DFT results

| Crystal | Symmetry | Case | Theory | Result | experiment |
|---|---|---|---|---|---|
| Ag2HfSO6 | Fm-3m | at 5 GPa | r²SCAN | calculated min. direct gap 3.023 eV | - |
| Cd2Ni3Ir3 | Pmmm, #47 | - | MACE-MPA-0 (machine-learned potential) | Hill-averaged shear modulus GH 51.07 GPa; Young's modulus (Voigt–Reuss–Hill average) 139.5 GPa; νH 0.366; polycrystalline longitudinal sound velocity 4.135 km/s; transverse wave speed cT in a polycrystalline solid 1.902 km/s; θD^el 262.4 K | - |
| AlAuV2 | I4/mmm, #139 | in the unit cell of Ta2AuAl | vdW-DF3-opt1 | electronic DOS in a window of about ±0.2 eV centered on the Fermi energy 0.955 states/eV per atom; average band velocity magnitude at EF 2.704 10⁵ m/s | - |
| AuInSb | F-43m, #216 | - | GGA-PBEsol | V/N 24.6 A^3/atom | - |
| Ga2AlN2As | P63mc | - | rev-vdW-DF2 | V/N 15.4 A^3/atom | - |
| NiCrSb2 | P63/mmc | on the lattice of NiWSb2 | GGA-PBEsol | transverse wave speed cT in a polycrystalline solid 2.231 km/s; θD^el 279.6 K | - |
| Ga3Co4Fe | R-3m, #166 | - | MACE-MPA-0 (machine-learned potential) | Hill-averaged shear modulus GH 86.17 GPa; Young's modulus (Voigt–Reuss–Hill average) 224.3 GPa; C11 334.3 GPa; C12 134.1 GPa; C13 106.4 GPa; C33 335.4 GPa | - |
| PbAg2BaSSe3 | Cm, #8 | - | SCAN | reflectivity R(λ = 589 nm) 20.34 %; refractive index n (λ = 589 nm) 2.325; extinction coefficient at 589 nm 0.787; refractive index n (λ = 193 nm) 1.660; extinction coefficient at 193 nm 1.671 | - |
| BiScO3 | Cc, #9 | uniaxial strain ε = +0.75% along [001] | GGA-PBEsol | V/N 13.6 A^3/atom | unstrained BiScO3 (C2): volume 13.73 Å³/atom (diffraction) |
| NbC | P-6m2 | +1.6% uniaxial strain along [0001], other dimensions held | GGA-PBEsol | electronic DOS in a window of about ±0.2 eV centered on the Fermi energy 0.820 states/eV per atom; average band velocity magnitude at EF 3.680 10⁵ m/s; strain energy Es 6.263 meV atom⁻¹; applied uniaxial stress (σ > 0 for tension) 11.00 GPa | - |
| Ac2SH4 | R-3m, #166 | - | mBJ | me* 0.82 mₑ | - |
| GaNi4Pt4 | I4/mmm, #139 | - | AM05 | net magnetic moment μ 0.17 Bohr magnetons per atom | - |
| Hf7Ru | I4/mmm | - | DFT-LDA | V/N 19.4 A^3/atom | - |
| Cd3AsCl3 | Pm, #6 | - | r2SCAN+D4 | formation enthalpy -0.91 eV atom⁻¹ | - |
| NbHf3O8 | Cmmm, #65 | uniaxial strain ε = +4.5% along [010] | HISS | calculated band gap 0.00 eV | - |
| Ni3CoFe4 | P4mm, #99 | - | MACE-MPA-0 (machine-learned potential) | frequency of the lowest Γ-point optical mode (negative values denote imaginary frequencies) 72.94 1/cm | - |
| AgInTe2 | I-42d | +1% biaxial strain in the (100) plane, other dimensions held | HSE | mean NN distance 2.828 Å; shortest Te–neighbor distance in the first coordination shell 2.827 Å; first-shell Te bond distance (max.) 2.832 Å | - |
| BaCa4Te3Se2 | Cm | +1.2% biaxial strain in the (010) plane | GGA-PBEsol | V/N 31.2 A^3/atom | - |
| HfSnSe4 | P-3m1 | +1% biaxial strain in the (0001) plane | optB88-vdW | frequency of the lowest Γ-point optical mode (negative values denote imaginary frequencies) 17.20 1/cm | - |
| LiNi2AgSc4 | R-3m, #166 | - | HSE | calculated band gap 0.00 eV | - |
| AlAg7 | Pmmm, #47 | - | LAK | formation enthalpy 0.03 eV atom⁻¹ | - |
| ordered Hf1.5Ti0.5O | C2/m, #12 | - | r²SCAN | V/N 14.5 A^3/atom | - |
| WHg3N4 | I-42m, #121 | - | r²SCAN | unit-cell edge length a 5.093 Å; c 9.980 Å; density ρ 10.80 g cm⁻³; mean NN distance 2.043 Å; shortest N–neighbor distance in the first coordination shell 1.881 Å | - |
| Nb2V2Si3 | C2/m | - | HSE | θD^el 488.9 K | - |